Computed values

compound  symmetry  system  measured  theory  remark  result
orthorhombic ordered Hf₀.₂₅Zr₀.₅Ti₀.₂₅Si  Pmm2  -  -  GGA-PBE  -  density of states within about 0.2 eV of the Fermi level 0.406 states/eV per atom
tetragonal Ti₂HF  P4̄m2  -  -  MACE-MPA-0 (machine-learned potential)  doubtful: it relaxed to a cell whose proportions differ from the given one's by over 8%  shear modulus (Hill average) 36.55 GPa; Young's modulus (Hill average) 100.3 GPa; elastic constant C11 178.5 GPa; elastic constant C12 65.94 GPa; elastic constant C13 142.4 GPa; elastic constant C33 239.2 GPa
tetragonal ordered Cd₀.₂₅Hg₀.₇₅Br₂  P4̄2m  under biaxial strain of +1% in the (001) plane  -  PBE+D3(BJ)  -  energy relative to the unstrained cell 0.305 meV/atom; mean in-plane stress, positive in tension 0.163 GPa
trigonal TiSi₇C₈  P3m1  under biaxial strain of -4.5% in the (0001) plane  -  DFT-LDA  -  lattice constant a 2.945 Å; lattice constant c 20.65 Å; density 3.647 g/cm³; mean distance to the nearest neighbour 1.831 Å; shortest distance from Ti to its first shell of neighbours 1.932 Å; longest distance from Ti to its first shell of neighbours 2.038 Å
orthorhombic ordered Mg₀.₅Zn₀.₅O  Pmn2₁  under biaxial strain of +0.8% in the (001) plane  -  PET-OMat-S (machine-learned potential)  -  energy relative to the unstrained cell 1.025 meV/atom; mean in-plane stress, positive in tension 1.628 GPa
tetragonal Fe₃Pt₂Co₃  P4̄m2  under biaxial strain of -0.5% in the (001) plane  -  GGA-PBE  -  net magnetic moment 1.8 μB per atom
orthorhombic MnFeNi  Fmm2  -  -  GGA-PBEsol  -  density of states within about 0.4 eV of the Fermi level 1.350 states/eV per atom; largest spin moment on one atom 1.937 μB
orthorhombic ordered PbZr₀.₅Ti₀.₅O₃  Amm2  +1% [100] uniaxial strain  -  DFT-LDA  doubtful  mean electron effective mass 0.45 electron masses
NiZnGa2  P-3m1  at 4 GPa  -  GGA-PBEsol  -  change in volume -3.993 %
CuPt-ordered InAs₀.₅Sb₀.₅  R3m  +1% equibiaxial strain in (101̄0), other strain components zero  -  GGA-PBEsol  doubtful  density of states within about 0.2 eV of the Fermi level 0.038 states/eV per atom
4H-BaMnO₃  -  under biaxial strain of -1.5% in the (112̄0) plane  unstrained BaMnO3 (4H, P63/mmc): a = 5.638, c = 9.224 Å; unstrained BaMnO3 (β, hexagonal, P63/mmc): density = 6.07 g/cm³ (pycnometry)  GGA-PBEsol  not the ground state  lattice constant a 5.567 Å; lattice constant c 9.046 Å; density 6.492 g/cm³; mean distance to the nearest neighbour 2.075 Å; shortest distance from Mn to its first shell of neighbours 1.893 Å; longest distance from Mn to its first shell of neighbours 1.917 Å
tetragonal Si₂P₂O  I4/mmm  -  -  PBE+D3  -  density of states within about 0.2 eV of the Fermi level 0.213 states/eV per atom
RbBiO2  R-3m  -  -  HSE  -  theoretical smallest direct gap 2.707 eV
orthorhombic Ta₂WGe₆  C222  -  -  RPBE  -  density of states within about 0.2 eV of the Fermi level 0.319 states/eV per atom
trigonal ordered W₀.₅Mo₀.₅S₀.₅Te₁.₅  P3m1  -  -  r2SCAN+rVV10  -  theoretical smallest direct gap 0.457 eV
trigonal ordered InTe₀.₂₅Se₀.₅S₀.₂₅  P3m1  -1.2% [11̄00] uniaxial strain  -  PBE+D3(BJ)  -  lattice constant a 4.039 Å; lattice constant c 16.70 Å; density 5.428 g/cm³; mean distance to the nearest neighbour 2.673 Å; shortest distance from S to its first shell of neighbours 2.576 Å; longest distance from S to its first shell of neighbours 2.586 Å
trigonal ordered Sn₀.₂₅Ge₀.₃₇₅Si₀.₃₇₅  P3m1  -  -  GGA-PBEsol  without LO-TO splitting  highest zone-center phonon frequency 441 cm⁻¹
rhombohedral YAl₃O₆  R3  -  -  DFT-LDA  -  mean electron effective mass 0.44 electron masses
cubic V₆AlSb  Pm3̄  cell parameters taken from Nb₆AlSb  -  GGA-PBE  -  mean distance from the V site to its 14 nearest neighbours 3.053 Å
hexagonal Li₂Pt  P6₃/mmc  -  Li2Pt (P6/mmm): volume = 13.46 Å³/atom (diffraction)  MACE-MPA-0 (machine-learned potential)  -  volume 14 Å³ per atom
trigonal TiTaNbC₃  P3̄m1  P3̄m1 configuration, 33% heteroatomic pairs  -  GGA-PBEsol  -  density 9.314 g/cm³; mean distance to the nearest neighbour 2.189 Å; lattice constant a 3.113 Å; lattice constant c 15.20 Å
rhombohedral ordered In₀.₅Ga₀.₅Se₀.₅Te₀.₅  R3m  under biaxial strain of -2.4% in the (0001) plane  -  PBE+D3(BJ)  -  volume 29 Å³ per atom
cubic Mo₆CuPt  Pm3̄  -  -  MACE-MPA-0 (machine-learned potential)  without LO-TO splitting  highest zone-center phonon frequency 181 cm⁻¹
ordered In₀.₅Ga₀.₅S  -  2D sheet, uniaxially strained by +1% along a shortest lattice vector, transverse dimensions unchanged  -  GGA-PBE  -  electron affinity 4.5 eV